Q: What does PBE0 give for L12 Mn3Ir (Pm-3m)?
A: The cell volume per atom is 15 A^3/atom.

Task: estimate the r2SCANh result for L12 Pt3Tm.
Answer: cell volume per atom 17 A^3/atom
Experimentally, it has a volume of 16.48 Å³/atom (diffraction).

Task: estimate the rVV10 result for orthorhombic YFeO3 (Pnma).
Answer: cell volume per atom 12 A^3/atom
As measured, YFeO3 (Pnma) has a volume of 11.19 Å³/atom (diffraction).

Q: What does vdW-DF-cx give for Bi7O5F11 (C2)?
A: The cell volume per atom is 15 A^3/atom.
Measurements on Bi7O5F11 (C2) find a volume of 14.85 Å³/atom (293 K, diffraction).

Task: estimate the PBE0 result for AlB2-type CrB2 (P6/mmm, no. 191).
Answer: cell volume per atom 8 A^3/atom
In experiments on it, the volume is 7.82 Å³/atom (diffraction).

Q: What does B3LYP give for high-temperature Ru2Ge3?
A: The cell volume per atom is 16 A^3/atom.
Measurements on it find a volume of 14.76 Å³/atom (diffraction).

Q: What does GGA-PBE give for orthorhombic Bi2Sr2O5 (Pnma, no. 62)?
A: The cell volume per atom is 20 A^3/atom.

Q: What does vdW-DF2 give for orthorhombic Sn3HgCs2S8 (P2_12_12_1, no. 19)?
A: The cell volume per atom is 34 A^3/atom.
Measurements on it find a volume of 30.25 Å³/atom (293 K, diffraction).

Task: estimate the vdW-DF3-opt2 result for half-Heusler TiCoSb (F-43m).
Answer: cell volume per atom 17 A^3/atom

Task: estimate the PBE+D3 result for defect chalcopyrite In2CdTe4 (I-4, no. 82).
Answer: cell volume per atom 35 A^3/atom
As measured, it has a volume of 34.10 Å³/atom (diffraction).

Q: What does r2SCAN0 give for cubic Laves phase Rh2Y?
A: The cell volume per atom is 17 A^3/atom.
Experimentally, Rh2Y (Fd-3m) has a volume of 17.49 Å³/atom (diffraction).

Task: estimate the GGA-PBEsol result for Sm2Mn3Sb4S12 (C2/m).
Answer: cell volume per atom 21 A^3/atom
As measured, it has a volume of 22.05 Å³/atom (293 K, diffraction).